DFT results

Calculations on a H-on-O substitution (H_O) (site 1 of 2) in SiO2 (#182) (1/24 substitution) with DD-r²SCANH yield a calculated energy gap between occupied and unoccupied states of 5.241 eV, a net μ_spin per cell of 1 μ_B and a maximum spin magnetic moment on a single atom of 0.224 μ_B. Calculations on an isolated sheet of CuTeSeCl (#14) (number of layers: 3) with DFT-LDA yield a hole effective mass mh* harmonically averaged over directions of 1.732 m_0. With DFT (PBEsol), we obtain for a Na-on-In substitution (Na_In) in PtIn2 (#225) (1/16 substitution) a DOS within ~0.4 eV of EF of 0.380 states/eV per atom. Calculations on ordered Hf0.25Zr0.75N (#12) with LAK (remark: doubtful: it includes the strain energy of another functional's geometry) yield a formation energy of -1.8 eV/atom. With DFT (PBEsol), we obtain for the (010) facet of Fe2P2O7 (#12) (d_slab = 4.0 Å) a conduction band minimum below the vacuum level of 4.2 eV. With r2SCAN meta-GGA, we obtain for a neutral F interstitial in Cs2As3 (Fmmm) (30-atom cell) a maximum host-atom displacement of 0.317 angstrom. With PET-MAD-S 1.6 (machine-learned potential), we obtain for BaCuSn (#12) a cell volume per atom of 30 Å³/atom. Calculations on ordered Ru2Si2.25Ge0.75 (#5) with PET-MAD-S 1.6 (machine-learned potential) yield a ΘD (elastic) of 478.6 K. Calculations on Nb substituting for Mg in post-perovskite MgGeO3 (Cmcm) (1 in 6) with HSE06 hybrid DFT (remark: doubtful: the moment doesn't fit the electron count, so bands are partly filled on this k-mesh) yield a calculated widest band gap in the vicinity of the Fermi level of 3.214 eV, a calculated energy gap between occupied and unoccupied states of 0.000 eV, a net μ_spin per cell of 1.499 μ_B and a maximum spin magnetic moment on a single atom of 1.427 μ_B. In the lab, undoped MgGeO3 (Pbca) shows an optical gap of 5.68 eV (polycrystal, 295 K, diffuse reflectance). With r2SCAN meta-GGA, we obtain for a Ga-on-Pb substitution (Ga_Pb) (site 2 of 3) in ordered PbSe0.25Te0.75 (#47) (1/16 substitution) an a-axis length of 4.520 angstrom, a lattice constant b of 6.451 angstrom, a unit cell dimension c of 9.067 angstrom, a mean distance between the dopant and its 6 nearest neighbours of 3.163 angstrom and a relative change in volume per atom of -1.576 %. With HSE06 hybrid DFT, we obtain for the (110) facet of TaRu2In (#225) (d_slab = 8.9 Å) a work function φ of 4.4 eV. With BEEF-vdW, we obtain for neutral antisite Pt on the Ge sublattice (Pt_Ge) (8-fold site) in ordered Pt3Ge1.5Si0.5 (#12) (30-atom simulation cell, with respect to the elemental phases) (remark: doubtful: it includes the strain energy of another functional's geometry) an E_form of 0.5 eV.